{"formula": "CdSiN2", "sg": "R3m", "case": "on the lattice of ZnSiN2", "xc": "PET-OMat-S (machine-learned potential)", "lowest optical phonon at the zone centre (negative if imaginary) [cm⁻¹]": 44.69}
{"formula": "monoclinic Ag1 Cr1 Te4 Zr1", "sg": "P2/m, monoclinic", "xc": "DFT-PBE", "density [g/cm³]": 6.367, "mean distance to the nearest neighbour [Å]": 2.825, "lattice constant a [Å]": 6.888, "lattice constant b [Å]": 4.003, "lattice constant c [Å]": 7.204, "β of the conventional cell [°]": 90.99}
{"formula": "hexagonal Dy1 Fe6 Ge2 Sn4", "sg": "P6/mmm, hexagonal", "xc": "DFT-PBE", "remark": "4f levels left out", "calculated gap between filled and empty bands at the mesh's k-points, which can be wider than the band gap (0 if under 0.1 eV) [eV]": 0.00}
{"formula": "L12 lanthanum tristannide", "xc": "PET-OMat-S (machine-learned potential)", "volume [Å³ per atom]": 28, "experiment": "volume = 27.17 Å³/atom (diffraction)"}
{"formula": "orthorhombic Co1 Cu2 Mo1", "sg": "Amm2, orthorhombic", "case": "under uniaxial strain of +1% in the [100] direction", "xc": "DFT-PBE", "density of states within about 0.2 eV of the Fermi level [states/eV per atom]": 0.856, "spin polarisation near the Fermi level [%]": -20.21, "largest spin moment on one atom [μB]": 0.562, "energy relative to the unstrained cell [meV/atom]": 0.904, "uniaxial stress, positive in tension [GPa]": 2.468}
{"formula": "wurtzite indium phosphide", "xc": "DFT-PBE", "lattice constant a [Å]": 4.206, "lattice constant c [Å]": 6.901, "density [g/cm³]": 4.581, "mean distance to the nearest neighbour [Å]": 2.577, "experiment": "InP (F-43m): density = 4.787 g/cm³ (300 K); InP (P63mc): a = 4.142, c = 6.801 Å (nanostructure, X-ray diffraction)"}
{"formula": "Co2MnMoO8", "sg": "C2/m", "xc": "PBE+U", "lattice constant a [Å]": 10.09, "lattice constant b [Å]": 8.946, "lattice constant c [Å]": 6.974, "β of the conventional cell [°]": 110.0}
{"formula": "rhombohedral C1 Hf4 N4 Zr1", "sg": "R3m, rhombohedral", "xc": "DFT-r2SCAN", "remark": "doubtful: it includes the strain energy of another functional's geometry", "formation energy [eV per atom]": -1.9}
{"formula": "rhombohedral ordered PbSe0.5Te0.5", "sg": "R-3m, rhombohedral", "xc": "DFT-PBE", "remark": "doubtful: it includes the strain energy of another functional's geometry", "formation energy [eV per atom]": -0.5}
{"formula": "orthorhombic Ga1 In1 Sr1", "sg": "Pnma, orthorhombic", "xc": "PBE+D3(BJ)", "calculated band gap [eV]": 0.0}
{"formula": "rhombohedral Au4 Cd1 Ge1 La2", "sg": "R-3m, rhombohedral", "case": "biaxial ε_∥ = +0.8%, (10-10) plane", "xc": "DFT-PBEsol", "volume [Å³ per atom]": 22}
{"formula": "cubic ordered PbHf0.5Zr0.5O3", "sg": "Fm-3m, cubic", "case": "fixed Pb2HfTiO6 cell", "xc": "DFT (LDA)", "calculated smallest direct gap [eV]": 2.349}
{"formula": "ZrTiO4", "sg": "P2/c", "case": "-2.4% biaxial strain in the (001) plane", "xc": "DFT-PBEsol", "lattice constant a [Å]": 5.346, "lattice constant b [Å]": 5.362, "lattice constant c [Å]": 5.882, "density [g/cm³]": 4.455, "mean distance to the nearest neighbour [Å]": 1.918, "shortest distance from Zr to its first shell of neighbours [Å]": 2.023, "experiment": "unstrained ZrTiO4 (orthorhombic, Pbcn): density = 5.15 g/cm³ (theoretical density from unit cell)"}
{"formula": "monoclinic Hf1 O8 Ti2 V1", "sg": "P2, monoclinic", "case": "under uniaxial strain of -1% in the [010] direction", "xc": "DFT (LDA)", "volume [Å³ per atom]": 11}
{"formula": "cubic tantalum nitride", "sg": "Fm-3m, cubic", "case": "fixed ZrN cell", "xc": "DFT-PBEsol", "mean distance to the nearest neighbour [Å]": 2.277, "mean distance from the Ta site to its 6 nearest neighbours [Å]": 2.277}
{"formula": "cubic lanthanum aluminate", "sg": "Pm-3m, cubic", "xc": "DFT-PBE", "energy relative to the R-3c structure [meV/atom]": 6.95}